Computed values

Bi₂CuNi (P-3m1); r2SCAN; mean atomic volume 20.3 Å³/atom
Au₂PdMg (I-4m2); r2SCAN; mean atomic volume 16.5 Å³/atom
CrCa₂AsO₆ (P2₁/m); r2SCAN+U; mean atomic volume 10.6 Å³/atom
TiCr₃K₃O₈ (R-3m); r2SCAN+U; mean atomic volume 12.7 Å³/atom
CaPt2Al4 (Pnma); r2SCAN; mean atomic volume 17.5 Å³/atom
HfInTlF₆ (P4₂nm); r2SCAN; mean atomic volume 20.8 Å³/atom
Ru₄MnBa₁₀O₂₀ (I4/mmm); r2SCAN+U; mean atomic volume 15.3 Å³/atom
In₈RhCe₂ (P4/mmm); r2SCAN; mean atomic volume 24.5 Å³/atom [experiment: volume = 24.25 Å³/atom (298 K, diffraction)]
half-Heusler IrTaGe; r2SCAN; mean atomic volume 17.9 Å³/atom
MgLa₃C₄ (C2/m); r2SCAN; mean atomic volume 17.9 Å³/atom
U₃AgRb₄S₈ (R-3m); r2SCAN+rVV10; mean atomic volume 27.4 Å³/atom
BiCaTlCl₆ (P-31c); r2SCAN+rVV10; mean atomic volume 31.9 Å³/atom
Cu₃NiSr (Cmcm); r2SCAN; mean atomic volume 16.1 Å³/atom
Ga₃MnSr (Pm-3m); r2SCAN; mean atomic volume 21.2 Å³/atom
Zn₂Ni₆N (P4/mmm); r2SCAN; mean atomic volume 10.6 Å³/atom
CoRh2F11 (Iba2); r2SCAN+U+rVV10; mean atomic volume 12.2 Å³/atom
La3NiIn (C2/m); r2SCAN; mean atomic volume 29.4 Å³/atom
AlIr₄B₃ (Pmmm); r2SCAN; mean atomic volume 11.4 Å³/atom
BaCu2P2S6 (P-1); r2SCAN; mean atomic volume 23.4 Å³/atom
C30H12F6N2O2S4 (P-1); r2SCAN+rVV10; mean atomic volume 11.1 Å³/atom [experiment: volume = 11.50 Å³/atom (93 K, diffraction)]
SnRbCsSe₃ (C2/m); r2SCAN+rVV10; mean atomic volume 37.5 Å³/atom
NbTe4I (P21/c); r2SCAN+rVV10; mean atomic volume 33.4 Å³/atom
SrGaZr2N4 (Cmcm); r2SCAN; mean atomic volume 13.3 Å³/atom
AuBa₃ (Pnma); r2SCAN; mean atomic volume 48.5 Å³/atom